Task: estimate the PBEsol result for LuFeSi (I4/mmm).
Answer: mean atomic volume 16.2 Å3/atom

Task: estimate the PET-OMAD-S (machine-learned potential) result for AuCuBr6 (P-3).
Answer: mean atomic volume 26.1 Å3/atom

Q: What does PBEsol give for Ta₂W₇ (P-3m1)?
A: The mean atomic volume is 16.0 Å3/atom.

Q: What does PET-MAD-S 1.6 (machine-learned potential) give for Hf₅Si₃ (P6₃/mcm)?
A: The mean atomic volume is 18.3 Å3/atom.

Q: What does MACE-MPA-0 (machine-learned potential) give for Ti₂NbPt (Ama2)?
A: The mean atomic volume is 16.5 Å3/atom.

Measurements on unstrained Bi2S3 (Pnma) find a volume of 24.91 Å³/atom (diffraction).
Task: estimate the r2SCAN result for bismuth(III) sulfide (Pccn) (biaxial ε_∥ = +2.4%, (001) plane).
Answer: mean atomic volume 30.7 Å3/atom

Task: estimate the HSE06+D3(BJ) result for ZrSnPt₃Se₁₀ (P3m1) (biaxial ε_∥ = +1.6%, (0001) plane).
Answer: mean atomic volume 21.4 Å3/atom

Q: What does r2SCAN give for In₂Ga₅As₅Sb₂ (R3m) (P = 1 GPa)?
A: The mean atomic volume is 25.7 Å3/atom.

Q: What does r2SCAN+D3(BJ) give for Te₃As₄ (R-3m) (biaxial ε_∥ = -1.2%, (0001) plane)?
A: The mean atomic volume is 25.4 Å3/atom.

Task: estimate the HSE06 result for KAgGe₂H₆ (Pm).
Answer: mean atomic volume 18.8 Å3/atom

Q: What does HSE03 give for AuSi₄ (Ccce)?
A: The mean atomic volume is 16.1 Å3/atom.

Task: estimate the HSE06 result for RhPt₈ (I4/mmm).
Answer: mean atomic volume 15.0 Å3/atom